1. Fe3Mn2Pt4Au3 (P2/m): HISS magnetization M 1.08 μ_B/atom
2. NaCrS2 (P-3m1), on the lattice of NaCrSe2: DFT (PBEsol) magnetization M 0.75 μ_B/atom
3. Hg4MnSe4Te (I-4): r2SCAN meta-GGA magnetization M 0.50 μ_B/atom
4. Li2MnCl4 (I-42m), under biaxial strain of +2.4% in the (001) plane: r2SCAN meta-GGA magnetization M 0.71 μ_B/atom
5. Co6BPb2 (P-62m): MVS magnetization M 0.90 μ_B/atom
6. spinel nickel germanate, uniaxial strain ∥ [110]: +1.5%: DFT (PBEsol) magnetization M 0.57 μ_B/atom
7. TiMnRh2 (P4/mmm): LDA (VWN) (remark: not the ground state) magnetization M 0.98 μ_B/atom
8. FeMnAl2 (P4/mmm): PBEsol+SOC magnetization M 0.62 μ_B/atom; vs experiment: FeMnAl2 (alloy, Pm-3m): saturation moment per atom 0.4725 μB (5 K, vibrating sample magnetometry)
9. Fe7Re6 (R-3m): DFT (PBEsol) magnetization M 0.45 μ_B/atom
10. Rh5Co7 (P3m1): DFT-LDA magnetization M 1.17 μ_B/atom
11. Pt7Ni (Fm-3m), uniaxial strain ∥ [111]: -2%: HSEsol magnetization M 0.45 μ_B/atom
12. BaVCl6 (R-3): HSE06 hybrid DFT magnetization M 0.12 μ_B/atom
13. FeIr8 (I4/mmm): HSE06 hybrid DFT magnetization M 0.18 μ_B/atom
14. Fe3Co4Si (I4/mmm): r2SCAN meta-GGA magnetization M 1.94 μ_B/atom
15. NiCo3 (P4/mmm): r2SCAN meta-GGA magnetization M 1.58 μ_B/atom
16. CoNi3 (I4/mmm), fixed PtNi3 cell: HSE06 hybrid DFT (remark: doubtful: the cell isn't fully relaxed) magnetization M 1.21 μ_B/atom; vs experiment: unstrained Co0.25Ni0.75 (alloy, fcc, Fm-3m): saturation moment per atom 0.876 μB (298 K)